DFT results

According to rVV10, AsB3N2 (P6_3/mmc) has an elastic stiffness coefficient c44 of 3.37 GPa and a Poisson's ratio (Voigt–Reuss–Hill average) of 0.344.
At the PET-OMat-S (machine-learned potential) level, Mo2N4WZr (P-3m1) shows an elastic stiffness coefficient c44 of 250.9 GPa.
According to SevenNet-l3i5 (machine-learned potential), CrMnSTe (P3m1) has an elastic stiffness coefficient c44 of 30.48 GPa, a Poisson's ratio (Voigt–Reuss–Hill average) of 0.297, a polycrystalline longitudinal sound velocity of 4.176 km/s, a polycrystalline transverse sound velocity of 2.244 km/s and a θD from the mean sound velocity of 281.0 K.
According to DFT-PBE, AuCu3OS (R3m) has an elastic stiffness coefficient c44 of 4.58 GPa.
According to MACE-MPA-0 (machine-learned potential), Li2O6OsV (R3) has an elastic stiffness coefficient c44 of 76.16 GPa.
At the DFT (LDA) level, trigonal Te shows an elastic stiffness coefficient c44 of 49.12 GPa, a Poisson's ratio (Voigt–Reuss–Hill average) of 0.240, a polycrystalline longitudinal sound velocity of 3.334 km/s, a polycrystalline transverse sound velocity of 1.950 km/s and a θD from the mean sound velocity of 202.6 K. In the lab, it shows a C44 of 32.7 GPa (single crystal), a Poisson's ratio of 0.33 (hexagonal), a longitudinal speed of sound of 2610 m/s, a transverse speed of sound of 1.41 km/s (polycrystal, 98% dense, ultrasonic pulse-echo) and a Debye temperature of 153 K (low temperature limit).
According to DFT-r2SCAN, Co3IrSi4 (R3) has an elastic stiffness coefficient c44 of 106.5 GPa, a Poisson's ratio (Voigt–Reuss–Hill average) of 0.309, a polycrystalline longitudinal sound velocity of 6.678 km/s, a polycrystalline transverse sound velocity of 3.509 km/s and a θD from the mean sound velocity of 520.6 K.
According to PET-OMat-S (machine-learned potential), Al2Ga3InP6 (P-4m2) has an elastic stiffness coefficient c44 of 57.36 GPa, a Poisson's ratio (Voigt–Reuss–Hill average) of 0.249, a theoretical Vickers hardness (Hv, empirical model) of 6.788 GPa, a polycrystalline longitudinal sound velocity of 6.121 km/s, a polycrystalline transverse sound velocity of 3.539 km/s and a θD from the mean sound velocity of 419.1 K.
At the SevenNet-0 (machine-learned potential) level, La3Si2N3O4 (I-4m2) shows an elastic stiffness coefficient c44 of 113.2 GPa, a Poisson's ratio (Voigt–Reuss–Hill average) of 0.275, a polycrystalline longitudinal sound velocity of 6.741 km/s, a polycrystalline transverse sound velocity of 3.755 km/s and a θD from the mean sound velocity of 543.3 K.
According to DFT-PBEsol, NaCl-type NTh has an elastic stiffness coefficient c44 of 74.97 GPa, a Poisson's ratio (Voigt–Reuss–Hill average) of 0.291, a polycrystalline longitudinal sound velocity of 5.124 km/s, a polycrystalline transverse sound velocity of 2.780 km/s and a θD from the mean sound velocity of 360.2 K. In the lab, NTh (Fm-3m) shows a Debye temperature of 284 K (calorimetric).
At the PET-MAD-S 1.6+D3(BJ) (machine-learned potential) level, InGa3S4 (P3m1) shows an elastic stiffness coefficient c44 of 11.05 GPa and a Poisson's ratio (Voigt–Reuss–Hill average) of 0.261.
At the EAM (force field) level, Co2Fe2Ni (I4mm) shows an elastic stiffness coefficient c44 of 121.3 GPa.
At the DFT-PBE level, wurtzite InSb (remark: doubtful) shows an elastic stiffness coefficient c44 of 15.30 GPa, a Poisson's ratio (Voigt–Reuss–Hill average) of 0.289, a theoretical Vickers hardness (Hv, empirical model) of 2.706 GPa, a polycrystalline longitudinal sound velocity of 3.350 km/s, a polycrystalline transverse sound velocity of 1.825 km/s and a θD from the mean sound velocity of 182.7 K. As measured, InSb (F-43m) has a Poisson's ratio of 0.298 (isotropic average of measured elastic constants), a microindentation hardness of 220 kgf/mm², a longitudinal speed of sound of 3.66 km/s (298 K) and a transverse speed of sound of 1.91 km/s (293 K). As measured, InSb (phase not stated) has a Debye temperature of 205 K (listed as high-temperature value).
According to DFT-PBEsol, ordered Si0.5Sn0.5 (P6_3mc) has an elastic stiffness coefficient c44 of 30.58 GPa, a Poisson's ratio (Voigt–Reuss–Hill average) of 0.244, a theoretical Vickers hardness (Hv, empirical model) of 5.804 GPa, a polycrystalline longitudinal sound velocity of 5.004 km/s, a polycrystalline transverse sound velocity of 2.910 km/s and a θD from the mean sound velocity of 321.0 K.
At the SevenNet-l3i5 (machine-learned potential) level, B3InN4 (P3m1) shows an elastic stiffness coefficient c44 of 74.12 GPa.
At the optB88-vdW level, α-W shows an elastic stiffness coefficient c44 of 141.1 GPa, a Poisson's ratio (Voigt–Reuss–Hill average) of 0.291, a polycrystalline longitudinal sound velocity of 5.125 km/s, a polycrystalline transverse sound velocity of 2.783 km/s and a θD from the mean sound velocity of 366.2 K. Experimentally, W (Im-3m) has a C44 of 157 GPa (bcc, single crystal), a Poisson's ratio of 0.27 (polycrystal, 298 K, typical value, isotropic), a longitudinal speed of sound of 5.18 km/s (ultrasonic), a transverse speed of sound of 2890 m/s (298 K, annealed) and a Debye temperature of 310 K (bcc, mean value).
At the SevenNet-0 (machine-learned potential) level, SrCaTi2O6 (P4/mmm) shows an elastic stiffness coefficient c44 of 91.05 GPa, a Poisson's ratio (Voigt–Reuss–Hill average) of 0.262, a polycrystalline longitudinal sound velocity of 8.255 km/s, a polycrystalline transverse sound velocity of 4.687 km/s and a θD from the mean sound velocity of 677.3 K.
At the PET-OMat-S (machine-learned potential) level, AuNi6Al (P4/mmm) shows an elastic stiffness coefficient c44 of 101.7 GPa, a Poisson's ratio (Voigt–Reuss–Hill average) of 0.330, a polycrystalline longitudinal sound velocity of 5.252 km/s, a polycrystalline transverse sound velocity of 2.648 km/s and a θD from the mean sound velocity of 387.2 K.
At the PET-OMat-S (machine-learned potential) level, HgMgSeTe (P4/mmm) shows an elastic stiffness coefficient c44 of 19.54 GPa, a Poisson's ratio (Voigt–Reuss–Hill average) of 0.297, a polycrystalline longitudinal sound velocity of 3.451 km/s, a polycrystalline transverse sound velocity of 1.853 km/s and a θD from the mean sound velocity of 208.6 K.
According to PET-OMAD-S (machine-learned potential), ordered Sc0.4Ga0.2Al0.4N (R3m) has an elastic stiffness coefficient c44 of 43.75 GPa, a Poisson's ratio (Voigt–Reuss–Hill average) of 0.322, a polycrystalline longitudinal sound velocity of 8.101 km/s, a polycrystalline transverse sound velocity of 4.153 km/s and a θD from the mean sound velocity of 602.8 K.
According to PET-MAD-S 1.6 (machine-learned potential), TaWMo2N4 (P3m1) has an elastic stiffness coefficient c44 of 38.21 GPa.
At the MACE-MPA-0 (machine-learned potential) level, Cu3MgO4 (P3m1) shows an elastic stiffness coefficient c44 of 18.90 GPa, a Poisson's ratio (Voigt–Reuss–Hill average) of 0.420, a polycrystalline longitudinal sound velocity of 5.599 km/s, a polycrystalline transverse sound velocity of 2.076 km/s and a θD from the mean sound velocity of 308.5 K.
According to EAM (force field), Co3FePt2 (P3m1) has an elastic stiffness coefficient c44 of 54.82 GPa, a Poisson's ratio (Voigt–Reuss–Hill average) of 0.376, a polycrystalline longitudinal sound velocity of 4.419 km/s, a polycrystalline transverse sound velocity of 1.968 km/s and a θD from the mean sound velocity of 284.9 K.
According to MACE-MPA-0 (machine-learned potential), CN2Ti3 (P-3m1) has an elastic stiffness coefficient c44 of 209.1 GPa, a Poisson's ratio (Voigt–Reuss–Hill average) of 0.213, a polycrystalline longitudinal sound velocity of 10.11 km/s, a polycrystalline transverse sound velocity of 6.106 km/s and a θD from the mean sound velocity of 940.6 K.
At the PET-OMat-S (machine-learned potential) level, ordered SnS0.5Se0.5 (R-3m) shows an elastic stiffness coefficient c44 of 39.61 GPa, a Poisson's ratio (Voigt–Reuss–Hill average) of 0.304, a polycrystalline longitudinal sound velocity of 3.841 km/s, a polycrystalline transverse sound velocity of 2.039 km/s and a θD from the mean sound velocity of 227.9 K.
At the MACE-MPA-0 (machine-learned potential) level, BrCl2Tl3 (P-6m2) shows an elastic stiffness coefficient c44 of 7.22 GPa.
According to MACE-MPA-0 (machine-learned potential), ordered ZnS0.25Se0.25Te0.5 (P3m1) has an elastic stiffness coefficient c44 of 17.35 GPa, a Poisson's ratio (Voigt–Reuss–Hill average) of 0.315, a polycrystalline longitudinal sound velocity of 3.868 km/s, a polycrystalline transverse sound velocity of 2.009 km/s and a θD from the mean sound velocity of 226.4 K.
At the PET-MAD-S 1.6 (machine-learned potential) level, BrF2La2N (P-6m2) shows an elastic stiffness coefficient c44 of 9.32 GPa.
According to MACE-MPA-0 (machine-learned potential), Al5CdCu3Mn3 (P4mm) has an elastic stiffness coefficient c44 of 82.90 GPa.
At the MACE-MPA-0 (machine-learned potential) level, Co4ScSi (P-6m2) shows an elastic stiffness coefficient c44 of 67.16 GPa, a Poisson's ratio (Voigt–Reuss–Hill average) of 0.320, a polycrystalline longitudinal sound velocity of 6.146 km/s, a polycrystalline transverse sound velocity of 3.162 km/s and a θD from the mean sound velocity of 448.5 K.
According to PET-OMAD-S (machine-learned potential), CN2NbW2 (P-6m2) has an elastic stiffness coefficient c44 of 209.4 GPa, a Poisson's ratio (Voigt–Reuss–Hill average) of 0.255, a polycrystalline longitudinal sound velocity of 6.802 km/s, a polycrystalline transverse sound velocity of 3.902 km/s and a θD from the mean sound velocity of 592.1 K.
At the PET-OMat-S (machine-learned potential) level, C6Cr4MoNb (P-6m2) shows an elastic stiffness coefficient c44 of 245.6 GPa.